DFT results

orthorhombic O3SnSr (Pnma) / HSE06 hybrid DFT / calculated band gap: 3.60 eV [experiment: band gap = 3.9 eV (powder, 295 K, UV-Vis-NIR reflectance)]
Y5Ge2O12 (C2/m) / r2SCAN meta-GGA / calculated band gap: 0.00 eV
Nb3O9Y (Pmc21) / r2SCAN meta-GGA / calculated band gap: 3.20 eV
AsCuGa2Se2 (I-4m2) / HSE06 hybrid DFT / calculated band gap: 0.89 eV